DFT (PBEsol) predicts that Al$_6$EuRu$_4$Y in P6/mmm, hexagonal has a magnetic moment of 0.60 μB per atom.

DFT (PBE) gives hafnium orthosilicate in I4$_1$md, tetragonal (under 20 GPa) a calculated smallest direct gap of 3.490 eV.

In experiments on SrSnO3 (Pnma), the volume is 13.07 Å³/atom (diffraction). DFT (r2SCAN) predicts that cubic strontium stannate in Pm$\bar{3}$m, cubic has a volume of 13.3 Å³ per atom.

DFT (PBE) gives Mn$_2$O$_4$Y in R$\bar{3}$m, rhombohedral a volume of 12.9 Å³ per atom.

In experiments on Cu3Sn (Pmmn), the volume is 14.05 Å³/atom (diffraction). SevenNet-l3i5 (machine-learned potential) predicts that epsilon-Cu3Sn in Pmmn has a volume of 14.4 Å³ per atom.

SevenNet-l3i5 (machine-learned potential) predicts that AlRe$_2$Zn in P4/mmm, tetragonal has an elastic constant C11 of 288.1 GPa, an elastic constant C12 of 281.9 GPa, an elastic constant C13 of 170.9 GPa, an elastic constant C33 of 311.2 GPa and an elastic constant C44 of 25.58 GPa.

DFT (PBE) gives GeO$_6$Zr$_2$ in P$\bar{3}$m1, trigonal (remark: without LO-TO splitting) a highest zone-center phonon of 578 cm⁻¹.

GFN1-xTB (tight binding) predicts that HfZr3Se8 in P-3m1 (+1.5% biaxial strain in the (0001) plane, other dimensions held) (remark: doubtful: it relaxed to a cell whose proportions differ from the given one's by over 8%) has an energy relative to the unstrained cell of 3.773 meV/atom and a mean in-plane stress, positive in tension of 1.577 GPa.

LDA+SOC predicts that rhombohedral antimony in R$\bar{3}$m, rhombohedral ((0001) plane strained biaxially by -1%) (remark: doubtful) has a density of states within about 0.2 eV of the Fermi level of 0.085 states/eV per atom.

DFT (PBEsol) predicts that O$_8$TiZr$_3$ in P$\bar{4}$m2, tetragonal has a calculated smallest direct gap of 2.313 eV.

SevenNet-l3i5 (machine-learned potential) predicts that AuBiCuSn in P3m1, trigonal has a lowest optical phonon at the zone centre (negative if imaginary) of 50.61 cm⁻¹.

SevenNet-0 (machine-learned potential) gives CoCu$_2$Mo in Amm2, orthorhombic (uniaxially strained by +1% along [100]) an energy relative to the unstrained cell of 0.751 meV/atom and a uniaxial stress, positive in tension of 1.898 GPa.

PET-OMat-S (machine-learned potential) gives BiTeTh in P4/nmm, tetragonal a volume of 31.5 Å³ per atom.

PET-OMat-S (machine-learned potential) predicts that C$_2$HfTi in P4/mmm, tetragonal has a volume of 11.5 Å³ per atom.

DFT (PBE) gives AsPSnZn in Pmm2, orthorhombic (uniaxially strained by -0.5% along [010]) a lattice constant a of 4.124 Å, a lattice constant b of 4.111 Å, a lattice constant c of 5.815 Å, a density of 4.885 g/cm³, a mean distance to the nearest neighbour of 2.466 Å and a shortest distance from As to its first shell of neighbours of 2.480 Å.

DFT (PBE) predicts that SnGeSi2O8 in Cmm2 has a volume of 9.6 Å³ per atom.

DFT (PBE) predicts that C$_2$HfTa in Pm, monoclinic (strained +4.5% in shear between [001] and [010]) has a calculated band gap of 0.00 eV.

DFT (PBE) gives Ag$_6$AlCo$_5$ in P3m1, trigonal a volume of 14.9 Å³ per atom.

DFT (PBEsol) gives lithium zinc thiophosphate in I$\bar{4}$, tetragonal ((001) plane strained biaxially by -4.5%) an energy relative to the unstrained cell of 8.494 meV/atom and a mean in-plane stress, positive in tension of -1.412 GPa.

PBE0 predicts that Br$_2$Cl$_3$F$_3$ in Cm, monoclinic has a calculated smallest direct gap of 3.753 eV.

DFT (r2SCAN) gives N$_6$Nb$_5$Zr in R32, rhombohedral (under 6 GPa) a density of states within about 0.4 eV of the Fermi level of 0.274 states/eV per atom.

DFT (PBEsol) predicts that IKMgNiO$_6$ in P312, trigonal has a magnetic moment of 0.20 μB per atom.

DFT (PBE) gives Al$_7$As$_8$Ga in P$\bar{4}$m2, tetragonal ((001) plane strained biaxially by +3%) a volume of 24.3 Å³ per atom.

DFT (PBEsol) predicts that CuPt-ordered GaInSb$_2$ ((0001) plane strained biaxially by +2%) has a lattice constant a of 4.557 Å, a lattice constant c of 21.68 Å, a density of 5.468 g/cm³, a mean distance to the nearest neighbour of 2.714 Å, a shortest distance from Sb to its first shell of neighbours of 2.652 Å and a longest distance from Sb to its first shell of neighbours of 2.823 Å.

r²SCAN+rVV10 gives S$_6$SeSn$_4$Te in Pm, monoclinic (remark: doubtful: it includes the strain energy of another functional's geometry) a formation energy of -0.49 eV per atom.

DFT (PBE) gives fcc calcium (remark: doubtful) a mean Fermi velocity of 3.508 10⁵ m/s.

PET-OMat-S (machine-learned potential) predicts that CoNi$_2$Pd in P$\bar{6}$m2, hexagonal has a volume of 12.1 Å³ per atom.

PET-OMat-S (machine-learned potential) predicts that Hg$_7$Se$_2$Te$_5$ in R3m, rhombohedral has a formation energy of -0.16 eV per atom.

WC predicts that LaN$_4$TaZn$_2$ in I$\bar{4}$m2, tetragonal has a density of states within about 0.2 eV of the Fermi level of 0.022 states/eV per atom.

DFT (PBE) predicts that Mo$_5$N$_6$Ru in P$\bar{3}$m1, trigonal has a density of 9.191 g/cm³, a mean distance to the nearest neighbour of 2.163 Å, a lattice constant a of 2.863 Å, a lattice constant c of 16.92 Å and a mean distance from the Ru site to its 6 nearest neighbours of 2.174 Å.

DFT (PBE) gives FeAg in R-3m (+1.6% biaxial strain in the (10-10) plane) a density of states within about 0.2 eV of the Fermi level of 0.925 states/eV per atom, a mean Fermi velocity of 3.810 10⁵ m/s, a spin polarisation near the Fermi level of -68.01 %, a largest spin moment on one atom of 2.842 μB, an energy relative to the unstrained cell of 4.253 meV/atom and a mean in-plane stress, positive in tension of 2.690 GPa.

rev-vdW-DF2 gives SeTeZr in P3m1, trigonal a density of 5.973 g/cm³, a mean distance to the nearest neighbour of 2.763 Å, a lattice constant a of 3.846 Å, a lattice constant c of 6.462 Å and a mean distance from the Zr site to its 6 nearest neighbours of 2.802 Å.